formula  space group  case  lab value  theory  remark  result
Mg2C3  Pnnm  at 6 GPa  -  HSE06  -  onset of the high-absorption region (α ≥ 10/μm) 3.887 eV; reflectivity at 589 nm 17.55 %; real part of the complex refractive index at 589 nm 2.442; optical constant k at λ = 589 nm 0.000; real part of the complex refractive index at 193 nm 1.668; optical constant k at λ = 193 nm 1.602
orthorhombic MoTiSe₄  Cmmm, #65  -  -  r2SCAN  -  average DOS within approximately ±0.2 eV of the Fermi level 0.758 states/eV per atom
tetragonal Rh₃IrAl₄  P4/mmm, #123  at 5 GPa  -  HSE12s  -  computed energy band gap 0.00 eV
C7H6N4S  P-1  at 1 GPa  -  PET-OMat-S+D3(BJ) (machine-learned potential)  -  minimum optical phonon frequency ω_min at the Γ point (imaginary modes negative) 52.63 cm⁻¹
tetragonal Mg₂SnSiN₄  I4̄, #82  -4.5% biaxial strain in the (001) plane  -  GW (G0W0@r2SCAN)  -  computed energy band gap 3.89 eV
cubic Ag₂CuSn  Fm3̄m, #225  -  -  r2SCAN+rVV10  -  formation enthalpy 0.14 eV atom⁻¹
cubic CrIr₃  Pm3̄m, #221  +2.25% shear strain between [110] and [001]  -  r2SCAN  -  magnetic moment 0.33 μB/atom
monoclinic SnPbGe₃Si  Cc, #9  -  -  rSCAN  -  average DOS within approximately ±0.4 eV of the Fermi level 0.059 states/eV per atom
delafossite PdCoO₂  R3̄m, #166  +1% uniaxial strain along [0001]  -  MACE-MPA-0 (machine-learned potential)  -  strain energy 0.988 meV per atom; uniaxial tensile stress (negative in compression) 2.759 GPa
monoclinic C₈H₂F₄S₄  C2/m, #12  at 4.5 GPa  -  rVV10  -  hole effective mass (harmonic mean over directions) 1.374 mₑ
tetragonal Ca₂GaNbO₆  I4/m, #87  -  -  PBEsol  -  formation enthalpy -2.80 eV atom⁻¹
BaVS3  Pm-3m  -  -  r2SCAN-L  doubtful: it includes the strain energy of another functional's geometry  formation enthalpy -1.50 eV atom⁻¹
cubic YbAu₂  Fd3̄m, #227  -  YbAu2 (I4/mmm): volume = 19.53 Å³/atom (diffraction)  r2SCAN-L  -  atomic volume 21.0 Å3/atom
orthorhombic Cr₄Cu₂CN  Pmm2, #25  -1.5% uniaxial strain along [001]  -  PET-OMat-S (machine-learned potential)  -  strain energy 1.703 meV per atom; uniaxial tensile stress (negative in compression) -3.428 GPa
tetragonal YAgSe₂  P4̄2₁m, #113  -  -  MS-B86bl  doubtful: it includes the strain energy of another functional's geometry  formation enthalpy -1.23 eV atom⁻¹
orthorhombic La₂Cu₂Ag  Immm, #71  -  -  r2SCAN  -  theoretical density 7.603 g cm⁻³; nearest-neighbor distance averaged over all atoms 2.773 angstrom; cell length a 4.609 angstrom; cell parameter along the b axis 5.484 angstrom; c 8.862 angstrom; ⟨d⟩ from the Ag site to its 4 NNs 2.738 angstrom
orthorhombic Hf₂Co₄MgZn  Amm2, #38  -  -  PET-OMat-S (machine-learned potential)  -  minimum optical phonon frequency ω_min at the Γ point (imaginary modes negative) 107.9 cm⁻¹
C3H9ClSi  P21/m  at 4 GPa  -  HSE06+D3  -  cell length a 5.724 angstrom; cell parameter along the b axis 7.011 angstrom; c 6.095 angstrom; theoretical density 1.476 g cm⁻³; nearest-neighbor distance averaged over all atoms 1.212 angstrom
tetragonal bismuth dioxide (BiO₂)  P4₂/mnm, #136  -  BiO2 (P21/m): volume = 23.80 Å³/atom (298 K, diffraction)  PBEsol  -  atomic volume 15.4 Å3/atom
triclinic MgCdGe₂As₄  P1, #1  -  -  r2SCAN  -  formation enthalpy -0.26 eV atom⁻¹
orthorhombic ordered Rb₂Al₂.₅In₀.₅  Imm2, #44  -1% biaxial strain in the (001) plane  -  r2SCAN  -  distance from In to its farthest first-shell neighbor 2.904 angstrom; lattice strain Δd/d_0 of the (001) planes 0.173 %
tetragonal CaFe₂Si₂  I4/mmm, #139  -  -  r2SCAN  -  magnetic moment 0.81 μB/atom
rhombohedral ordered AlAs₀.₃₇₅Sb₀.₆₂₅  R3m, #160  at 4 GPa  -  PBEsol  -  hole effective mass (harmonic mean over directions) 0.276 mₑ
orthorhombic Hf₃ZrP₄O₂  Amm2, #38  -  -  vdW-DF3-opt1  -  average DOS within approximately ±0.2 eV of the Fermi level 0.156 states/eV per atom